According to PET-OMat-S (machine-learned potential), CuBiSbCl (R3m) (pressure: 1 GPa) has a volume per atom of 29.9 Å³/atom.
According to DFT-PBEsol, TaVSe5 (I4mm) has a mass per unit volume of 4.108 g cm⁻³, an average nearest-neighbor distance of 2.333 Å, a unit-cell edge length a of 6.575 Å, a c-axis lattice parameter of 11.72 Å and an average of the 5 shortest interatomic distances from the V site of 2.337 Å.
At the PET-OMAD-S (machine-learned potential) level, hexagonal potassium bismuthide (P63/mmc) shows an incompressibility of 11 GPa.
According to DFT-r2SCAN, MnPtP (F-43m) has a density of states within about 0.2 eV of the Fermi energy of 0.351 states/eV per atom, a mean carrier speed at the Fermi energy of 5.752 10⁵ m/s, a spin polarization near the Fermi level of 77.06 % and a maximum site-projected spin moment of 3.976 μB.
According to PBE+U, GdAg2Zn9 (P63/mmc) has a unit-cell edge length a of 5.262 Å and a c-axis lattice parameter of 16.60 Å.
At the DFT-PBE level, AgCo2Ni (P4mm) (constrained to the FeCo2Ni lattice) shows a net magnetic moment μ of 0.91 Bohr magnetons per atom.
At the PBE+D3(BJ) level, TiMoS4 (Pm) shows an average of the 6 shortest interatomic distances from the Ti site of 2.418 Å.
At the DFT-PBEsol level, chalcopyrite CuInSe2 (I-42d) shows a unit-cell edge length a of 5.768 Å, a c-axis lattice parameter of 11.61 Å, a mass per unit volume of 5.785 g cm⁻³ and an average nearest-neighbor distance of 2.452 Å. As measured, it has a = 5.77, c = 11.54 Å (chalcopyrite) and a density of 5.77 g/cm³ (chalcopyrite).
At the DFT-r2SCAN level, Pt2RuNiSi4 (Pm) shows a spin polarization near the Fermi level of 5.37 % and a maximum site-projected spin moment of 0.348 μB.
At the PBE0@PBE level, Al3B5N8 (Pmm2) shows a computed minimum direct energy gap of 5.013 eV.
At the DFT-r2SCAN level, TaWN2 (Pmm2) (-3% biaxial strain in the (100) plane) shows a density of states within about 0.2 eV of the Fermi energy of 0.382 states/eV per atom and a mean carrier speed at the Fermi energy of 5.644 10⁵ m/s.
At the DFT-PBEsol level, Ge11Sn (Cm) shows a volume per atom of 23.9 Å³/atom.
According to rVV10, WRe3O12 (Pmm2) (-0.8% [100] uniaxial strain) has a volume per atom of 12.6 Å³/atom.
At the DFT-r2SCAN level, NaGe2 (P-3m1) shows a ΔHf of -0.07 eV/atom.
At the DFT (LDA) level, w-BN (P63mc) (+1.5% biaxial strain in the (10-10) plane) shows a volume per atom of 5.9 Å³/atom. Experimentally, unstrained BN (F-43m) has a volume of 5.91 Å³/atom (diffraction).
According to DFT-PBE, ordered W0.375Mo0.625N (Cm) (+0.5% [001] uniaxial strain) has a volume per atom of 10.2 Å³/atom.
According to PBE+D3(BJ), WReSe4 (P-6m2) (at 1 GPa) (remark: doubtful) has a c-axis lattice parameter of 12.58 Å.
According to SevenNet-0 (machine-learned potential), ScI3O9 (P63) has an incompressibility of 18 GPa.
At the DFT (LDA) level, YAl3O6 (R3) (-2.4% uniaxial strain along [0001]) shows a ΔE vs. the undeformed cell of 5.033 meV atom⁻¹ and a tension-positive uniaxial stress of -7.218 GPa.
According to MACE-MPA-0 (machine-learned potential), ZrGeTiSiS8 (I-4m2) (at 10 GPa) has a volume per atom of 19.7 Å³/atom.
According to TPSS, MnPtS2 (C2/m) has a net magnetic moment μ of 0.00 Bohr magnetons per atom.
According to DFT (LDA), η2-AlCu (under uniaxial strain of +4.5% in the [001] direction, other dimensions fixed) has a computed band gap of 0.00 eV. Measurements on unstrained AlCu (C2/m) find a band gap of 0 eV (metallic, no gap).
According to DFT-PBEsol, TaMoN2 (P-3m1) has a density of states within about 0.2 eV of the Fermi energy of 0.386 states/eV per atom and a mean carrier speed at the Fermi energy of 6.290 10⁵ m/s.
According to r2SCAN+rVV10, cubic double perovskite strontium nickel molybdate (pressure: 4.5 GPa) has a net magnetic moment μ of 0.20 Bohr magnetons per atom.